[HSE06 hybrid DFT] ordered PbS0.5Te0.5 in R-3m, No. 166, neutral Pb-on-Te antisite, 32-atom host supercell (remark: doubtful: the moment doesn't fit the electron count, so bands are partly filled on this k-mesh): theoretical occupied-unoccupied gap = 0.000 eV, total spin moment per cell = 1.557 Bohr magnetons, largest local magnetic moment (spin contribution) = 0.384 Bohr magnetons
[OFR2] ScZr2InN in P4/mmm, neutral Zr vacancy, 30-atom cell: density of states N(E) averaged over approximately EF ± 0.4 eV = 0.569 states/eV per atom
[HSE06 hybrid DFT] MgNi2Sb in Fm-3m, No. 225 (remark: doubtful: it includes the strain energy of another functional's geometry): formation energy from the elements = -0.3 eV atom⁻¹
[GGA-PBEsol] U4Re7Si6 in Im-3m, No. 229, neutral U-site vacancy, 34-atom host supercell: density of states N(E) averaged over approximately EF ± 0.4 eV = 0.883 states/eV per atom
[HSE06 hybrid DFT] Zr4Ag(001) surface in I4/mmm, No. 139, 10.6-Å-thick slab: density of states N(E) averaged over approximately EF ± 0.2 eV = 0.829 states/eV per atom
[HSE06 hybrid DFT] InAsO4 in Cmcm, No. 63, neutral In-site vacancy, 36-atom host supercell: theoretical occupied-unoccupied gap = 1.797 eV, total spin moment per cell = 3 Bohr magnetons, largest local magnetic moment (spin contribution) = 0.759 Bohr magnetons
[r2SCAN meta-GGA] Y4ZnGa3 in Imm2, (100) surface, 7.9 Å film: work function = 3.1 eV
[DFT-LDA] ordered LiSn0.5Ge0.5S2 in Cm, No. 8, Sb dopant on a Ge site, substitution level 1/4: total spin moment per cell = 0.999 Bohr magnetons, largest local magnetic moment (spin contribution) = 0.142 Bohr magnetons
[GGA-PBEsol] ZrOTe in P4/nmm: hole conductivity effective mass (directional harmonic mean) = 0.405 m_e
[GGA-PBEsol] MnCo5Zn2(100) surface in I4/mmm, No. 139, 4.0-Å-thick slab: net magnetization = 1.4 μB/atom
[GGA-PBEsol] TiMo3 in Cmmm, No. 65, neutral Ti-site vacancy, 36-atom host supercell: density of states N(E) averaged over approximately EF ± 0.4 eV = 0.850 states/eV per atom
[rev-vdW-DF2] YHBrI in R3m, No. 160, neutral H-site vacancy, 28-atom host supercell: total spin moment per cell = 0.999 Bohr magnetons, largest local magnetic moment (spin contribution) = 0.172 Bohr magnetons
[mBEEF] SrMgAu5(100) surface in I-4m2, No. 119, 3.6-Å-thick slab: work function = 4.9 eV
[HSE06 hybrid DFT] alpha-cristobalite SiO2 in P41212, (001) surface, 10.6 Å film: theoretical minimum direct energy gap = 5.533 eV; vs experiment: bulk SiO2 (P42/mnm): optical gap 8.75 eV (single crystal, 290 K, optical absorption threshold)
[HSE06 hybrid DFT] B1 SrO, Lu dopant on a Sr site, substitution level 1/16 (remark: doubtful: it includes the strain energy of another functional's geometry): substitution energy E_sub = 0.2 eV
[HSE06 hybrid DFT] K2NiF4-type K2ZnF4: a = 4.087 Å, lattice constant c = 13.14 Å; vs experiment: a = 4.058, c = 13.109 Å (K2NiF4 type)
[LMBJ] Na3Ca3InP4 in P63mc, No. 186: theoretical largest spacing between adjacent energy levels near the Fermi level = 1.891 eV, theoretical occupied-unoccupied gap = 1.891 eV
[r2SCAN+D4] wurtzite BP in P63mc, (10-10) surface, 8.3 Å film: electron affinity = 4.4 eV
[r2SCAN meta-GGA] Pt5Al3 in Pbam, As substituting for Al (next to 2 Al and 10 Pt), 1 in 12: a = 5.434 Å, b = 10.91 Å, lattice constant c = 3.971 Å, average distance from the dopant site to its 12 nearest neighbors = 2.857 Å, atomic volume change ΔΩ/Ω0 = 1.274 %
[r2SCAN+rVV10] SrCa2N2 in P-3m1: V/N = 18 Å3/atom
[r2SCAN meta-GGA] Rh2CuAl in P4/mmm, No. 123, Ga dopant on an Al site, substitution level 1/8: substitution energy E_sub = 0.7 eV
[AM05] Ta5Mo in Cmmm, No. 65: density of states N(E) averaged over approximately EF ± 0.4 eV = 1.161 states/eV per atom
[r2SCAN meta-GGA] ZrNbCN in P3m1, No. 156: density of states N(E) averaged over approximately EF ± 0.4 eV = 0.262 states/eV per atom
[GGA-PBEsol] CuMn5S8 in I-4m2, Cd substituting for Mn (4-fold site), 1 in 10: substitution energy E_sub = 0.5 eV
[r2SCAN+SOC] NpS in Fm-3m: density of states N(E) averaged over approximately EF ± 0.4 eV = 1.362 states/eV per atom, largest local magnetic moment (spin contribution) = 3.369 Bohr magnetons, largest orbital moment magnitude on any atom = 1.537 Bohr magnetons; vs experiment: ordered moment 0.7 μB (for Np)
[PET-OMat-S+D3(BJ) (machine-learned potential)] CaSn2S5 in Pmmn, sheet, 2 layers: energy of cleavage = 0.3 J/m²
[sX-LDA] ordered Cd0.8Zn0.2Se0.4Te0.6(010) surface in Imm2, No. 44, 8.8-Å-thick slab: IP = 5.9 eV
[GGA-PBEsol] Hf2InTe4 in P2/m: density of states N(E) averaged over approximately EF ± 0.4 eV = 0.419 states/eV per atom
[MACE-MPA-0 (machine-learned potential)] ordered K0.5Na0.5CuTe in P-3m1, No. 164: elastic stiffness constant C44 = 8.77 GPa, isotropic Poisson ratio (VRH) = 0.268, isotropic aggregate VP = 3.336 km s⁻¹, aggregate shear-wave velocity VS = 1.877 km s⁻¹, ΘD (elastic) = 206.1 K
[HSE06 hybrid DFT] Co3CuAl4 in P2/m, No. 10, Ni dopant on a Cu site, substitution level 1/4: substitution energy E_sub = -0.7 eV
[r2SCAN meta-GGA] TiNiAl6 in C2, No. 5: density of states N(E) averaged over approximately EF ± 0.4 eV = 0.386 states/eV per atom
[GGA-PBEsol] Sr2CoReO6 in P21/c, No. 14 (remark: not the ground state): largest local magnetic moment (spin contribution) = 2.252 Bohr magnetons